DFT results

Q: What does DFT-PBE give for the AgAu (10-10) surface (#166) (6.8 Å thick film)?
A: The WF is 4.78 eV.

Q: What does BLYP give for I at the Se position in antifluorite Li$_2$Se (#225) (1 out of 16)?
A: The calculated largest E$_g$ near the Fermi energy is 3.189 eV and the calculated HOMO-LUMO energy gap ΔE$_{HL}$ is 0.000 eV.

Task: estimate the revPBE result for the (010) surface of FeB-type YNi (Pnma) (6.1 Å film).
Answer: density of states within about 0.2 eV of the Fermi energy 0.673 states/eV per atom

Q: What does DFT (LDA) give for ZrHf$_3$Pb$_4$S$_{12}$ (#6)?
A: The electron effective mass is 0.67 mₑ.

Task: estimate the DFT-PBEsol result for the Sn$_2$CuZr (100) surface (#129) (8.3 Å thick film).
Answer: calculated bandgap 0.00 eV

Task: estimate the DFT-PBE result for a 2D sheet of BiSbI$_3$Br$_3$ (remark: doubtful: the cell and its end members may not have kept one structure).
Answer: enthalpy of mixing from the two-dimensional end members BiSbI$_6$ and BiSbBr$_6$ of the same structure type 2.150 meV/atom

In experiments on Co (P63/mmc), the product of resistivity and mean free path is 12.2 10⁻¹⁶ Ω m² (film, by Fuchs' model, Fuchs-Sondheimer fit of resistivity against thickness).
Task: estimate the DFT-PBE result for hcp Co.
Answer: directionally averaged resistivity–mean free path product 6.208 10⁻¹⁶ Ω m², ρλ perpendicular to the c-axis 7.222 10⁻¹⁶ Ω m² and ρ$_{0λ}$ along c 4.848 10⁻¹⁶ Ω m²

Q: What does DFT-PBE give for Ga at the Zn position (site 4 of 5) in Zn$_5$MnO$_6$ (#156) (x_Ga = 6.67%)?
A: The a-axis length is 3.301 angstrom, the unit-cell edge length c is 16.05 angstrom, the average distance from the impurity site to the 4 nearest atoms is 1.912 angstrom and the change in cell volume per atom is 0.682 %.

Task: estimate the DFT-PBEsol result for the Cd$_2$Zr (110) surface (#139) (11.0 Å thick film).
Answer: E$_{surf}$ 1.31 J/m^2

Q: What does DFT-PBEsol give for a neutral As-on-In antisite defect in a sheet of InLuAsCl (36-atom supercell) (remark: doubtful)?
A: The conduction band minimum below the vacuum level is 3.40 eV.

In experiments on CdS (P63mc), a = 4.136, c = 6.714 Å and the density is 4.82 g/cm³ (greenockite, hexagonal).
Q: What does DFT-PBE give for wurtzite CdS (#186)?
A: The a-axis length is 4.188 angstrom, the unit-cell edge length c is 6.817 angstrom, the density is 4.632 g/cc, the average distance from each atom to its closest neighbor is 2.561 angstrom and the shortest nearest-neighbor distance is 2.561 angstrom.

When bulk MgTe (β, wurtzite, P63mc) is measured, the band gap is 3.49 eV (direct).
Q: What does DFT-HSE06 give for the wurtzite MgTe (11-20) surface (11.5 Å thick film)?
A: The calculated lowest direct bandgap is 3.444 eV.